Calculated properties

* ErMn$_9$Cd$_2$ (space group P4/mbm): DFT-PBE lattice constant a 8.433 Å, lattice constant c 5.017 Å
* Ga$_2$AlN$_3$ (space group P3m1), -0.75% equibiaxial strain in (0001): DFT-PBEsol lattice constant a 3.135 Å, lattice constant c 15.43 Å, density 5.274 g/cm³, mean distance to the nearest neighbour 1.914 Å, shortest distance from Al to its first shell of neighbours 1.895 Å, longest distance from Al to its first shell of neighbours 1.905 Å
* AuCuIn (space group P6$_3$/mmc): DFT-PBEsol lattice constant a 4.542 Å, lattice constant c 5.550 Å, density 12.57 g/cm³, mean distance to the nearest neighbour 2.673 Å
* BiCuSeO (space group P4/nmm), pressurized to 16 GPa: DFT-PBE lattice constant a 3.836 Å, lattice constant c 8.334 Å, density 9.954 g/cm³, mean distance to the nearest neighbour 2.364 Å, shortest distance from Cu to its first shell of neighbours 2.436 Å, longest distance from Cu to its first shell of neighbours 2.712 Å [measured: BiCuSeO (P4/nmm) at ambient pressure: density 8.9 g/cm³ (298 K, theoretical density from unit cell); BiCuSeO (tetragonal layered, LaFeAsO-type, P4/nmm) at ambient pressure: a = 3.928, c = 8.931 Å (298 K, powder XRD)]
* TiTa$_2$NbC$_4$ (space group R3m), -1% equibiaxial strain in (0001): DFT-PBEsol lattice constant a 3.091 Å, lattice constant c 30.72 Å, density 10.79 g/cm³, mean distance to the nearest neighbour 2.188 Å, shortest distance from Nb to its first shell of neighbours 2.203 Å, longest distance from Nb to its first shell of neighbours 2.216 Å
* CoNi$_2$WO$_6$ (space group R3), pressurized to 4 GPa: DFT-PBE lattice constant a 5.017 Å, lattice constant c 14.05 Å, density 7.419 g/cm³, mean distance to the nearest neighbour 1.949 Å, shortest distance from W to its first shell of neighbours 1.896 Å, longest distance from W to its first shell of neighbours 2.009 Å
* RbCoInF6 (space group Imma): PBE+U lattice constant a 7.497 Å, lattice constant b 7.856 Å, lattice constant c 10.97 Å
* ordered AlAs$_{0.75}$Sb$_{0.25}$ (space group Pmm2), -2.4% equibiaxial strain in (100): DFT-PBE lattice constant a 4.208 Å, lattice constant b 8.096 Å, lattice constant c 5.702 Å, density 3.885 g/cm³, mean distance to the nearest neighbour 2.474 Å, shortest distance from Sb to its first shell of neighbours 2.622 Å
* La$_2$MoN$_2$O$_2$ (space group P-6m2), pressurized to 2.5 GPa: DFT-PBE lattice constant a 3.504 Å, lattice constant c 9.950 Å, density 6.809 g/cm³, mean distance to the nearest neighbour 2.225 Å, shortest distance from O to its first shell of neighbours 2.086 Å, longest distance from O to its first shell of neighbours 2.086 Å
* Ti3Nb3Al2C4 (space group P-3m1): DFT-PBE lattice constant a 3.104 Å, lattice constant c 18.92 Å, density 5.516 g/cm³, mean distance to the nearest neighbour 2.270 Å, shortest distance from Nb to its first shell of neighbours 2.165 Å, longest distance from Nb to its first shell of neighbours 2.233 Å
* SiSn (space group P-3m1): DFT-PBE lattice constant a 4.213 Å, lattice constant c 7.188 Å, density 4.413 g/cm³, mean distance to the nearest neighbour 2.569 Å
* Hf3ZrN2 (space group Amm2), at 10 GPa: DFT-r2SCAN lattice constant a 3.211 Å, lattice constant b 7.396 Å, lattice constant c 7.476 Å, density 12.25 g/cm³, mean distance to the nearest neighbour 2.192 Å, shortest distance from Zr to its first shell of neighbours 2.224 Å
* W$_2$MoC$_3$ (space group P-6m2): DFT-r2SCAN lattice constant a 2.916 Å, lattice constant c 8.502 Å, density 13.25 g/cm³, mean distance to the nearest neighbour 2.200 Å, shortest distance from Mo to its first shell of neighbours 2.199 Å, longest distance from Mo to its first shell of neighbours 2.199 Å
* NaPCrO4 (space group R-3): PBE+U lattice constant a 5.012 Å, lattice constant c 26.15 Å
* CdZn2S2Se (space group P3m1), -2.4% biaxial strain in the (0001) plane: DFT-PBEsol lattice constant a 3.838 Å, lattice constant c 10.01 Å, density 5.022 g/cm³, mean distance to the nearest neighbour 2.371 Å, shortest distance from S to its first shell of neighbours 2.316 Å, longest distance from S to its first shell of neighbours 2.491 Å
* IrNi$_2$Cu (space group Pmmm): DFT-PBE lattice constant a 2.612 Å, lattice constant b 3.616 Å, lattice constant c 5.154 Å, density 12.73 g/cm³, mean distance to the nearest neighbour 2.568 Å
* ordered In$_{0.6}$Al$_{0.4}$P (space group R3m): DFT-PBEsol lattice constant a 4.039 Å, lattice constant c 49.56 Å, density 3.936 g/cm³, mean distance to the nearest neighbour 2.443 Å, shortest distance from Al to its first shell of neighbours 2.356 Å, longest distance from Al to its first shell of neighbours 2.437 Å
* BaV4O8 (space group C2/m): PBE+U lattice constant a 10.26 Å, lattice constant b 6.082 Å, lattice constant c 7.262 Å, β of the conventional cell 118.6 °
* MnC2O6 (space group No. 14), ferromagnetic (001) planes stacked antiferromagnetically: r2SCAN+D3(BJ) lattice constant a 4.705 Å, lattice constant b 6.688 Å, lattice constant c 7.737 Å, density 2.423 g/cm³, mean distance to the nearest neighbour 1.351 Å
* Sn$_3$N$_4$ (space group I-43d): DFT-PBE lattice constant a 7.538 Å, density 6.391 g/cm³, mean distance to the nearest neighbour 2.075 Å, shortest distance from Sn to another atom 2.075 Å [measured: Sn3N4 (γ, spinel, Fd-3m): density 7.42 g/cm³]
* WReSe$_4$ (space group P-6m2): rev-vdW-DF2 lattice constant a 3.306 Å, lattice constant c 12.93 Å, density 9.304 g/cm³, mean distance to the nearest neighbour 2.540 Å
* rhombohedral graphite (C) (space group R-3m), started as R-3m (form 1): rVV10 lattice constant a 2.470 Å, density 2.237 g/cm³, mean distance to the nearest neighbour 1.426 Å, shortest distance from C to another atom 1.426 Å [measured: a = 2.46 Å (3R graphite); C (phase not stated): density 2.25 g/cm³ (black form)]
* GaB7N8 (space group Imm2), at 1 GPa: r2SCAN+D3(BJ) lattice constant a 2.575 Å, lattice constant b 25.93 Å, lattice constant c 4.542 Å, density 2.820 g/cm³, mean distance to the nearest neighbour 1.475 Å, shortest distance from Ga to its first shell of neighbours 1.643 Å
* FeCoNi$_2$B$_4$ (space group Pmm2), 20% unlike-species pairs, Pmm2 ordering: DFT-PBE lattice constant a 2.920 Å, lattice constant b 2.990 Å, lattice constant c 7.325 Å, density 7.151 g/cm³, mean distance to the nearest neighbour 1.951 Å
* TaNbC2 (space group R-3m), -1% biaxial strain in the (0001) plane: DFT (LDA) lattice constant a 3.098 Å, lattice constant c 15.47 Å, density 11.54 g/cm³, mean distance to the nearest neighbour 2.201 Å, shortest distance from Ta to its first shell of neighbours 2.197 Å, longest distance from Ta to its first shell of neighbours 2.197 Å
* NiAl7 (space group Cmmm), -2% uniaxial strain along [100]: DFT-PBE lattice constant a 7.517 Å, lattice constant b 11.81 Å, lattice constant c 2.779 Å, density 3.332 g/cm³, mean distance to the nearest neighbour 2.617 Å, shortest distance from Al to its first shell of neighbours 2.556 Å
* YScInN3 (space group I4mm): DFT-PBE lattice constant a 3.344 Å, lattice constant c 14.17 Å, density 6.092 g/cm³, mean distance to the nearest neighbour 2.279 Å
* beta-Ga$_2$O$_3$ (space group C2/m): DFT-PBE lattice constant a 12.47 Å, lattice constant b 3.088 Å, lattice constant c 5.883 Å, density 5.657 g/cm³, mean distance to the nearest neighbour 1.890 Å, β of the conventional cell 103.7 ° [measured: a = 4.982, c = 13.433 Å (298 K, on the paper's own axes), density 5.95 g/cm³ (β)]
* Au2PbP2 (space group Cmcm), +1.5% biaxial strain in the (010) plane: DFT-PBE lattice constant a 3.367 Å, lattice constant b 11.45 Å, lattice constant c 11.50 Å, density 9.935 g/cm³, mean distance to the nearest neighbour 2.436 Å, shortest distance from P to its first shell of neighbours 2.255 Å [measured: Au2PbP2 (Cmcm): a = 3.236, b = 11.371, c = 11.218 Å (diffraction, on the paper's own axes)]
* KPd2O3 (space group R-3m), -0.5% biaxial strain in the (0001) plane: DFT-PBE lattice constant a 6.198 Å, lattice constant c 18.62 Å, density 4.825 g/cm³, mean distance to the nearest neighbour 2.161 Å, shortest distance from K to its first shell of neighbours 2.693 Å, longest distance from K to its first shell of neighbours 2.809 Å [measured: unstrained KPd2O3 (R-3m): a = 6.073, c = 18.777 Å (293 K, diffraction)]
* BiVS$_4$ (space group P2/m), under uniaxial strain of -1.5% in the [010] direction: PBE+D3(BJ) lattice constant a 5.285 Å, lattice constant b 3.453 Å, lattice constant c 6.600 Å, density 5.363 g/cm³, mean distance to the nearest neighbour 2.416 Å, shortest distance from Bi to its first shell of neighbours 2.718 Å
* Pt$_3$Ni$_3$GeSi$_5$ (space group Pm): DFT-PBEsol lattice constant a 4.890 Å, lattice constant b 3.340 Å, lattice constant c 9.662 Å, density 10.25 g/cm³, mean distance to the nearest neighbour 2.401 Å, β of the conventional cell 90.17 °